PBE+D3(BJ) run on ordered In0.5Ga0.5Se [#156] finished: CBM effective mass = 0.09 m0
PBE0 run on GeSi9 [I-4m2] finished: computed minimum direct band gap = 1.734 eV
DFT (PBEsol) run on MnFeNi6 [P4/mmm], +3% uniaxial strain along [001] finished: mean density of states in a window of roughly ±0.2 eV centred on EF = 0.732 states/eV per atom, electron spin polarization in an energy window around EF = -33.43 %, maximum local spin moment = 3.053 Bohr magnetons
DFT-LDA run on GeSi2N4 [#11], -1% (001) biaxial strain finished: average volume per atom = 10.7 Å^3/atom
GFN1-xTB (tight binding) run on Ti3SeS2 [#187] finished: mean density of states in a window of roughly ±0.2 eV centred on EF = 2.541 states/eV per atom, Hill-averaged shear modulus GH = 39.41 GPa, Young's modulus (Voigt–Reuss–Hill average) = 102.0 GPa, elastic stiffness c11 = 113.4 GPa, elastic stiffness c12 = 41.43 GPa, elastic stiffness c13 = 73.07 GPa
DFT-LDA run on Ni2H [#166], uniaxially strained by +1% along [0001], zero transverse strain finished: net magnetic moment μ = 0.12 Bohr magnetons per atom
DFT-LDA run on SrCaTa2O6 [Imm2], -1.2% biaxial strain in the (001) plane finished: mean density of states in a window of roughly ±0.2 eV centred on EF = 0.269 states/eV per atom
SevenNet-l3i5 (machine-learned potential) run on TiO2 [#152] finished: average volume per atom = 20.2 Å^3/atom [experimental value: TiO2 (P42/mnm): volume 10.39 Å³/atom (diffraction)]
DFT (PBE) run on RbK2Mn2F7 [#139], +1% (001) biaxial strain (remark: not the ground state) finished: CBM effective mass = 0.52 m0
rev-vdW-DF2 run on AlB3N4 [#12] finished: lattice parameter a = 13.58 Å, unit cell dimension b = 2.622 Å, lattice constant c = 9.389 Å, ρ_calc = 2.385 g/cm^3, mean nearest-neighbour (NN) spacing = 1.485 Å, conventional unit cell angle β = 106.0 degrees
DFT (PBEsol) run on Ga4SbP4As [R3m] finished: mean density of states in a window of roughly ±0.2 eV centred on EF = 0.300 states/eV per atom
AM05 run on ordered MgS0.2Se0.8 [#160] (remark: doubtful: it includes the strain energy of another functional's geometry) finished: enthalpy of formation = -1.20 eV/atom
PET-OMAD-S (machine-learned potential) run on Zn3SnTe4 [#123] finished: bulk modulus = 56 GPa
DFT (PBEsol) run on ordered W0.5Mo1.5IrPt [#25], uniaxially strained by +2.4% along [010] finished: lattice parameter a = 4.410 Å, unit cell dimension b = 5.602 Å, lattice constant c = 4.830 Å, ρ_calc = 17.34 g/cm^3, mean nearest-neighbour (NN) spacing = 2.724 Å, smallest first-neighbour distance of molybdenum = 2.723 Å
DFT (PBEsol) run on Fe5Pt3Ni4 [#6], -2.4% (001) biaxial strain finished: net magnetic moment μ = 1.39 Bohr magnetons per atom
r2SCAN meta-GGA run on cubic NaMgF3 finished: enthalpy of formation = -3.46 eV/atom [experimental value: NaMgF3 (Pnma): formation enthalpy -1702 kJ/mol (powder, 298 K, precipitation calorimetry)]
r2SCAN+rVV10 run on HfSnSSe3 [#156], under 4.5 GPa finished: average volume per atom = 22.5 Å^3/atom
DFT (PBE) run on ordered GaP0.25As0.5Sb0.25 [#6] finished: enthalpy of formation = -0.28 eV/atom
PET-MAD-S 1.6 (machine-learned potential) run on AlSb [F-43m], -1% uniaxial strain along [111] finished: average volume per atom = 29.4 Å^3/atom [experimental value: unstrained AlSb (F-43m): volume 28.86 Å³/atom (diffraction)]
PBE+D3(BJ) run on CeOS [#216] finished: mh* (harmonic average over directions) = 1.222 m0
PBE+D3(BJ) run on 2H-WSe2, -4.5% (0001) biaxial strain finished: elastic strain energy = 65.39 meV per atom, average of the two in-plane principal stresses (tension taken as positive) = -12.64 GPa
DFT (PBE) run on ordered WGe0.25Si1.75 [#6], -0.8% (001) biaxial strain finished: average volume per atom = 13.7 Å^3/atom
MACE-MPA-0 (machine-learned potential) run on ScZnTlC2 [#115] finished: average volume per atom = 16.4 Å^3/atom
PET-OMAD-S (machine-learned potential) run on ZrNbSiGe [#47] finished: enthalpy of formation = -0.48 eV/atom